When SnGe3Se3Te [Amm2] (+2% biaxial strain in the (100) plane) is calculated with PBEsol, the volume is 24.7 Å³/atom.
We ran r2SCAN on monoclinic FeRuSr₂S₆ [C2/m] (remark: doubtful: it includes the strain energy of another functional's geometry) and found that its heat of formation is -0.98 eV per atom.
When trigonal CaRbSbBr₆ [P312] is calculated with HSE06, the volume is 40.4 Å³/atom.
We ran LDA on Zr2Cu [I4/mmm] (remark: doubtful: it includes the strain energy of another functional's geometry) and found that its heat of formation is -0.11 eV per atom. Experiment gives it a formation enthalpy of -32.85 kJ/mol (high-temperature calorimetry).
When Ge3Sn2SiN8 [Pm] is calculated with LDA, the m_h* (harmonic average over directions) is 1.664 m_e.
We ran PET-OMAD-S (machine-learned potential) on rhombohedral Zn₄PbTe₅ [R3̄m] (remark: without LO-TO splitting) and found that its highest-frequency Γ mode without LO–TO splitting is 143 1/cm.
We ran PBEsol on Nb4GaC2P [P-6m2] (remark: without LO-TO splitting) and found that its highest-frequency Γ mode without LO–TO splitting is 639 1/cm.
When tetragonal ordered CsBa₀.₅Sr₀.₅TeF [P4mm] (external pressure of 6 GPa) is calculated with evGW0@PBEsol, the computed electronic band gap is 2.41 eV.
When orthorhombic Pd₄V₃Ta [Pmm2] is calculated with r2SCAN, the electronic DOS in a window of about ±0.4 eV centered on the Fermi energy is 0.840 states/eV per atom and the energy relative to the ordered I4mm structure is -9.556 meV per atom.
We ran PET-OMat-S (machine-learned potential) on orthorhombic Sn₂CuAuPd₄ [Pmmm] (biaxially strained by -1.5% in the (001) plane) and found that its volume is 16.5 Å³/atom.
We ran r2SCAN+D3(BJ) on trigonal ordered Na₀.₅Li₀.₅TaS₂ [P3̄m1] and found that its ε(0) is 12.3.
When rhombohedral Be₂KBO₃Cl₂ [R32] is calculated with r2SCAN, the computed min. direct gap is 6.403 eV.
We ran DD-RSH-CAM on orthorhombic indium tungstate (biaxially strained by -1.5% in the (001) plane) and found that its computed min. direct gap is 8.663 eV.
We ran MACE-MPA-0 (machine-learned potential) on CdMg7S6Se2 [P3m1] and found that its lowest Γ-point phonon frequency excluding acoustic modes (imaginary reported as negative) is 26.45 1/cm.
When orthorhombic Pt₂PdCo₃ [Amm2] (alternating spin-up and spin-down (110) planes) is calculated with PBEsol, the electronic DOS in a window of about ±0.4 eV centered on the Fermi energy is 1.634 states/eV per atom and the highest spin moment of any atom is 1.893 μ_B.
When hexagonal lithium nitride [P6/mmm] (+2.4% biaxial strain in (0001), no Poisson relaxation) is calculated with TASK, the electron effective mass m* is 0.33 m_e.
We ran MN15-L on rhombohedral Cr₄SrSe₈ [R3̄m] (ferromagnetically ordered) and found that its net magnetization is 0.77 Bohr magnetons per atom.
When monoclinic SnMg₃Si₂O₈ [C2/m] is calculated with PBEsol, the volume is 12.0 Å³/atom.
When Hf2Fe7 [C2/m] is calculated with r2SCAN, the net magnetization is 1.66 Bohr magnetons per atom.
When Fe3In4 [C2/m] (at 16 GPa) is calculated with PET-OMat-S (machine-learned potential), the volume is 16.3 Å³/atom.
When Ba2Zr2N5 [P4/mmm] is calculated with SevenNet-0 (machine-learned potential), the volume is 18.2 Å³/atom.
When trigonal ZnSn₂Sb₂ [P3m1] is calculated with PBEsol, the heat of formation is 0.08 eV per atom.
When Mg2Hg2ZnTe5 [R3m] is calculated with PET-MAD-S 1.6 (machine-learned potential) (remark: without LO-TO splitting), the highest-frequency Γ mode without LO–TO splitting is 211 1/cm.
We ran HSE06 on tetragonal ordered Si₀.₅Ge₀.₅ [P4̄m2] (+1.5% biaxial strain in (100), no Poisson relaxation) and found that its average nearest-neighbor distance is 2.411 Å, its minimum first-shell coordination distance d_min of Ge is 2.419 Å and its distance from germanium to the furthest atom in its first coordination sphere is 2.466 Å.